First-principles data

We ran WC on omega-Ti (+1% axial strain along [11-20] at fixed cross-section) and found that its density of states within about 0.2 eV of the Fermi energy is 1.000 states/eV per atom and its average Fermi velocity is 2.153 10⁵ m/s.
We ran DFT-PBEsol on B2 AlCo (Pm-3m, No. 221) and found that its density of states within about 0.2 eV of the Fermi energy is 0.466 states/eV per atom, its Hill shear modulus is 118.9 GPa, its E_VRH is 296.3 GPa, its elastic stiffness coefficient c11 is 303.9 GPa, its elastic stiffness coefficient c12 is 139.6 GPa and its elastic stiffness coefficient c44 is 152.4 GPa. In experiments on it, the Young's modulus is 300 GPa.
When ScGe2SbTe5 (P3m1) (+3% biaxial strain in the (0001) plane) is calculated with rev-vdW-DF2, the strain energy Es is 12.31 meV per atom and the direction-averaged in-plane stress σip (positive for tension) is 2.193 GPa.
When α-quartz GeO2 is calculated with DFT-PBE, the calculated minimum direct energy gap is 3.295 eV. Experimentally, GeO2 (P3221) has a band gap of 6.6 eV (hexagonal, quartz type).
We ran RPBE on InN3ScY (P-3m1, No. 164) (+1.5% isotropic strain within the (0001) plane) and found that its calculated energy gap is 0.70 eV.
When beta-SnS (Cmcm) is calculated with PET-MAD-S 1.6 (machine-learned potential), the mean atomic volume is 24.8 Å3/atom. As measured, SnS (Pnma) has a volume of 24.31 Å³/atom (diffraction).
We ran HSEsol on CSTl2V (P-6m2, No. 187) and found that its calculated energy gap is 0.00 eV.
We ran DFT-PBEsol on ordered GaP0.5As0.5 (P3m1, No. 156) (constrained to the In2PAs lattice) (remark: doubtful) and found that its Hill shear modulus is 31.54 GPa, its E_VRH is 62.82 GPa, its elastic stiffness coefficient c11 is 64.19 GPa, its elastic stiffness coefficient c12 is 2.02 GPa, its elastic stiffness coefficient c13 is -4.59 GPa and its elastic stiffness coefficient c33 is 72.84 GPa.
When Fe2MnNi3 (C2/m, No. 12) (-2% [100] uniaxial strain) is calculated with MEAM (force field), the mean atomic volume is 11.4 Å3/atom.
When Li2HfMoO6 (R3) is calculated with DFT-PBE, the frequency of the lowest Γ-point optical mode (negative values denote imaginary frequencies) is 142.2 cm⁻¹, the average electronic part of the relative permittivity is 5.599, the long-wavelength refractive index n∞ averaged over polarisation directions is 2.366 and the optical birefringence (extraordinary minus ordinary) is 0.029.
When ordered Mg0.5Zn0.5O (P4/mmm, No. 123) (under biaxial strain of +3% in the (001) plane, other dimensions fixed) is calculated with LDA+U, the strain energy Es is 19.31 meV per atom and the direction-averaged in-plane stress σip (positive for tension) is 10.94 GPa.
When HfN3TiZr (P3m1, No. 156) (-0.5% isotropic strain within the (0001) plane) is calculated with DFT-PBEsol, the unit-cell parameter a is 3.120 Å, the c-axis lattice parameter is 7.672 Å, the crystal density is 9.230 g/cm^3, the avg. NN distance rNN is 2.186 Å, the minimum first-shell distance around Hf is 2.211 Å and the maximum first-shell bond length around hafnium is 2.214 Å.